{"compound": "chalcopyrite AlCuS2", "space_group": "#122", "experiment": "band gap = 3.49 eV (chalcopyrite, 300 K, direct, electroreflectance)", "method": "DD-r2SCANH with spin-orbit coupling", "calculated bandgap [eV]": 3.47}
{"compound": "PbLi2GeO4", "space_group": "#121", "method": "HSE06", "calculated bandgap [eV]": 3.95}
{"compound": "SnF4", "space_group": "#139", "method": "HSE06", "calculated bandgap [eV]": 5.42}
{"compound": "As8Te3", "space_group": "R-3m", "method": "HSE06", "calculated bandgap [eV]": 0.00}
{"compound": "NiFe3P4", "space_group": "#6", "method": "r²SCAN", "calculated bandgap [eV]": 0.00}
{"compound": "Ti3Y4O12", "space_group": "#1", "method": "DD-RSH-CAM with spin-orbit coupling", "calculated bandgap [eV]": 5.93}
{"compound": "Si2Te", "space_group": "#13", "method": "HSE06+D3", "calculated bandgap [eV]": 0.10}
{"compound": "Sc2Se3O9", "space_group": "#176", "method": "HSE06", "calculated bandgap [eV]": 5.78}
{"compound": "In2Ag2Te3Se", "space_group": "#5", "method": "HSE06", "calculated bandgap [eV]": 0.95}
{"compound": "rock-salt CaTe", "space_group": "Fm-3m", "experiment": "optical gap = 4.1 eV", "method": "PBE0", "calculated bandgap [eV]": 2.99}
{"compound": "SrBi2Nb2O9", "space_group": "I4/mmm", "experiment": "SrBi2Nb2O9 (orthorhombic, Cmc21): band gap = 3.43 eV", "method": "HSE06", "calculated bandgap [eV]": 2.94}
{"compound": "double perovskite PtMgLa2O6", "method": "HSE06", "calculated bandgap [eV]": 3.97}
{"compound": "GaSrN", "space_group": "#129", "method": "HSE06", "calculated bandgap [eV]": 0.00}
{"compound": "TiCa6O8", "space_group": "#225", "method": "DD-r2SCANH", "calculated bandgap [eV]": 6.56}
{"compound": "NiAsO3", "space_group": "P1", "method": "HSE06", "calculated bandgap [eV]": 4.18}
{"compound": "VHf5Si4", "space_group": "#83", "method": "r²SCAN", "calculated bandgap [eV]": 0.00}
{"compound": "ScMnBi2O6", "space_group": "#15", "method": "HSE06", "calculated bandgap [eV]": 3.38}
{"compound": "SnS2", "space_group": "#227", "experiment": "SnS2 (P-3m1): band gap = 2.22 eV (single crystal, n-type, grown by chlorine vapor transport)", "method": "an optimally tuned hybrid with spin-orbit coupling", "calculated bandgap [eV]": 2.24}
{"compound": "SnCrKS4", "space_group": "#6", "method": "HSE06", "calculated bandgap [eV]": 2.03}
{"compound": "GaSc3O6", "space_group": "#148", "method": "HSE06", "calculated bandgap [eV]": 6.26}
{"compound": "ZrCuKS3", "space_group": "#63", "experiment": "band gap = 1.4 eV (powder, diffuse reflectance)", "method": "HSE06", "calculated bandgap [eV]": 1.54}
{"compound": "BiBa4SbO", "space_group": "#107", "method": "HSE06", "calculated bandgap [eV]": 1.12}
{"compound": "mullite-type Al2Ga2Bi2O9", "method": "G0W0 with spin-orbit coupling", "calculated bandgap [eV]": 4.71}
{"compound": "TiZr3O8", "space_group": "#42", "method": "an optimally tuned hybrid with spin-orbit coupling", "calculated bandgap [eV]": 5.53}